Computed values

compound	symmetry	theory	remark	V/N [Å^3/atom]	observed
lead zirconium titanium oxide Pb₃ZrTi₂O₉	Cmm2, #35	r2SCAN+rVV10	doubtful: it relaxed to a cell whose proportions differ from the given one's by over 8%	13.3	-
GeSe	P6₃mc, #186	DFT-LDA	-	26.3	GeSe (Pnma): volume = 22.57 Å³/atom (diffraction)
potassium niobium fluoride KNbF₆	P4₂/mcm, #132	DFT (PBEsol)	-	16.9	KNbF6 (P-4c2): volume = 16.85 Å³/atom (diffraction)
MgZnO2	Pmmn	DFT (PBE)	-	9.9	-